Computed values

Crystal & Symmetry & System & Method & Result & experimental value \\
\hline
hexagonal Na$_{2}$NF & P-6m2, no. 187 & P = 5 GPa & GGA-PBEsol & cell parameter a 3.532 Å; lattice parameter c 9.458 Å; density ρ 2.568 g/cm3; average nearest-neighbor distance 2.069 Å & - \\
tetragonal ordered Cd$_{0.5}$Zn$_{0.5}$Se & P-4m2, no. 115 & ε$_{biax}$ = +1% in the (001) plane & HSE06@PBE & calculated band gap 1.65 eV & unstrained Cd0.5Zn0.5Se (alloy, F-43m): band gap = 2.1 eV (experimental value quoted from Adachi's 2009 compilation) \\